{"formula": "trigonal Sc2CHF", "sg": "P3m1", "xc": "HSE06", "calculated band gap [eV]": 1.96}
{"formula": "trigonal CrTi3Se6S2", "sg": "P-3m1", "xc": "r2SCAN+rVV10", "density [g/cm³]": 4.91, "energy above competing phases [meV/atom]": 51, "cohesive energy [eV/atom]": 4.57, "states at Fermi level [per eV per atom]": 0.29}
{"formula": "Rb2(NH2)Cl", "sg": "P21/m", "xc": "r2SCAN+rVV10", "density [g/cm³]": 3.15, "energy above competing phases [meV/atom]": -1, "cohesive energy [eV/atom]": 3.13}
{"formula": "LaCo4Ru", "sg": "Cmmm", "case": "(011) surface", "xc": "r2SCAN", "surface energy [J/m²]": 1.87}
{"formula": "NaCl-type yttrium monosulphide", "xc": "r2SCAN", "magnetic moment [μB per atom]": 0.00}
{"formula": "trigonal sodium ferrite", "sg": "P3_121", "xc": "HSE06", "largest atomic moment [μB]": 3.70, "magnetisation [T]": 0.00, "lead of parallel spins over the best other order [meV per magnetic atom]": -328, "experiment": "NaFeO2 (R-3m): saturation moment per atom 1.25 μB (in a saturating field, pulsed-field magnetization to 25 T); NaFeO2 (β, Pna21): ordered moment 4.2 μB (for Fe, 290 K)"}
{"formula": "AcFe2Ge2", "sg": "C2/m", "xc": "r2SCAN", "shear modulus [GPa]": 53, "Young's modulus [GPa]": 130}
{"formula": "orthorhombic FeInSn2", "sg": "Immm", "case": "without spin polarization", "xc": "r2SCAN", "density [g/cm³]": 7.83, "cohesive energy [eV/atom]": 3.16, "states at Fermi level [per eV per atom]": 0.674}